{"formula": "ScAl3O6", "sg": "P-3m1", "case": "at 12 GPa", "xc": "DFT (PBE)", "ε_s": 13}
{"formula": "AlTaO4", "sg": "Cmmm", "xc": "DFT (PBEsol)", "ε_s": 40}
{"formula": "KYS2", "sg": "R-3m", "case": "-3% biaxial strain in the (0001) plane", "xc": "DFT (PBE)", "ε_s": 12}
{"formula": "Sn3SiO8", "sg": "C2/m", "xc": "DFT (PBE)", "remark": "doubtful", "ε_s": 15}
{"formula": "GeSiO4", "sg": "Cmmm", "case": "+2% uniaxial strain along [100]", "xc": "DFT (PBE)", "ε_s": 15}
{"formula": "pyrite platinum diphosphide", "case": "ε_biax = -1.5% in the (001) plane", "xc": "DFT (PBEsol)", "ε_s": 22}
{"formula": "scheelite-type yttrium vanadate", "sg": "I4_1/a", "xc": "DFT (PBEsol)", "ε_s": 16, "experiment": "YVO4 (I41/amd): static permittivity = 9.9 (polycrystal, microwave dielectric measurement)"}
{"formula": "K2SbNbO6", "sg": "Fm-3m", "xc": "DFT (PBEsol)", "ε_s": 22}